{"formula": "manganese diboride", "sg": "Pbam, #55", "xc": "DFT-r2SCAN", "largest atomic magnetic moment [μB]": 3.85, "magnetic polarization J [T]": 0.00, "abs((N_↑ − N_↓)/(N_↑ + N_↓)) at E_F [%]": 0.0, "lowest energy among non-FM spin configurations, referenced to FM [meV per magnetic atom]": -17.6, "observed": "MnB2 (P6/mmm): ordered moment 2.6 μB (powder, for Mn, neutron diffraction), saturation moment per atom 0.19 μB (per Mn atom, corrected for Mn3B4 impurity)"}
{"formula": "PaYBr8", "sg": "I-4, #82", "xc": "DFT-HSE06", "calculated E_gap [eV]": 2.19}
{"formula": "TlBi2O4Br", "sg": "P4/mmm", "xc": "r2SCAN+rVV10", "ρ_calc [g/cc]": 9.26, "formation energy with respect to competing phases [meV atom⁻¹]": -11, "E_coh per atom [eV atom⁻¹]": 3.74}
{"formula": "dinickel phosphide", "sg": "P-62m, #189", "xc": "DFT-PBE", "net magnetization [μB per atom]": 0.00}
{"formula": "Co2Li2GeO5", "sg": "Cc, #9", "xc": "r2SCAN+U", "ρ_calc [g/cc]": 4.24, "formation energy with respect to competing phases [meV atom⁻¹]": 44}
{"formula": "RhLi2F7", "sg": "P42/m, #84", "xc": "DFT-r2SCAN", "relative mass loss Δm/m_0 for the first F2 release step [%]": 7.6}
{"formula": "NaSbSe2", "sg": "R-3m, #166", "xc": "r2SCAN+rVV10", "formation energy [eV atom⁻¹]": -0.73}
{"formula": "LiH7S4O16", "sg": "P-1, #2", "xc": "r2SCAN+rVV10", "formation energy [eV atom⁻¹]": -1.33}
{"formula": "BiSrO2Cl", "sg": "Cmcm, #63", "xc": "DFT-HSE06", "net magnetization [μB per atom]": 0.00}
{"formula": "CsNbI6", "sg": "C2/c", "xc": "r2SCAN+rVV10", "atomic volume [Å³ per atom]": 40.1}
{"formula": "IrPdF6", "sg": "R-3, #148", "xc": "DFT-r2SCAN", "bulk elastic modulus [GPa]": 38}
{"formula": "Cu3Se2O6Cl2", "sg": "C2/m, #12", "xc": "r2SCAN+rVV10", "net magnetization [μB per atom]": 0.00}
{"formula": "MnRbI3", "sg": "I4/mcm, #140", "xc": "DFT-r2SCAN", "atomic volume [Å³ per atom]": 38.1}
{"formula": "Na2EuPt2", "sg": "P-3m1", "xc": "DFT-PBE", "formation energy [eV atom⁻¹]": -0.37}
{"formula": "U2SbN2", "sg": "I4/mmm, #139", "xc": "r2SCAN+rVV10", "largest atomic magnetic moment [μB]": 1.35, "magnetic polarization J [T]": 0.38, "abs((N_↑ − N_↓)/(N_↑ + N_↓)) at E_F [%]": 99, "lowest energy among non-FM spin configurations, referenced to FM [meV per magnetic atom]": 32}
{"formula": "Al2O2ClF", "sg": "P21/m", "xc": "vdW-DF-cx", "net magnetization [μB per atom]": 0.00}